Calculated properties

We ran N12 on MgHg4O5 (I4/m) and found that its cell volume per atom is 13.8 Å^3/atom.

When trigonal Lu₃N₂ (#164) is calculated with PBEsol, the cell volume per atom is 16.0 Å^3/atom.

We ran r2SCAN+SOC on cubic Ta₂C (#227) and found that its cell volume per atom is 13.9 Å^3/atom. When Ta2C (P-3m1) is measured, the volume is 13.77 Å³/atom (293 K, diffraction).

When trigonal ordered Ga₀.₆₂₅In₀.₃₇₅As (#156) is calculated with r2SCAN+rVV10, the cell volume per atom is 24.6 Å^3/atom.

We ran PET-MAD-S 1.6 (machine-learned potential) on rhombohedral AgCd₂Ga (#160) and found that its cell volume per atom is 19.3 Å^3/atom.

We ran PBEsol on tetragonal Ta₃Mo₅ (#115) and found that its cell volume per atom is 16.1 Å^3/atom.

When monoclinic BaNb₂O₆ (#12) is calculated with HSE06, the cell volume per atom is 15.6 Å^3/atom. In experiments on BaNb2O6 (P21/c), the volume is 13.86 Å³/atom (diffraction).

When tetragonal RhCu₂Zn₄ (#139) is calculated with PBEsol, the cell volume per atom is 14.0 Å^3/atom.

We ran PBEsol on CoPt (Pmma) and found that its cell volume per atom is 13.0 Å^3/atom. Experiment gives CoPt (P4/mmm) a volume of 13.34 Å³/atom (diffraction).

We ran HSE06 on orthorhombic Mo₃Ag (#71) and found that its cell volume per atom is 15.8 Å^3/atom.

When trigonal Au₂In₃ (#164) is calculated with MACE-MPA-0 (machine-learned potential), the cell volume per atom is 24.0 Å^3/atom.

When orthorhombic CsRbLi₂Br₃Cl (#38) is calculated with PET-OMat-S (machine-learned potential), the cell volume per atom is 33.1 Å^3/atom.

When tetragonal MgAg₂SnSe₄ (#121) ((100) plane strained biaxially by +1%) is calculated with HSE06, the cell volume per atom is 27.8 Å^3/atom.

We ran HSE06 on trigonal Zr₆C₂B (#162) and found that its cell volume per atom is 17.8 Å^3/atom.

We ran r2SCAN on stannite Ag₂CdGeSe₄ and found that its cell volume per atom is 26.4 Å^3/atom.

When hexagonal YSH (#194) ((112̄0) plane strained biaxially by -1%) is calculated with PBEsol, the cell volume per atom is 14.4 Å^3/atom.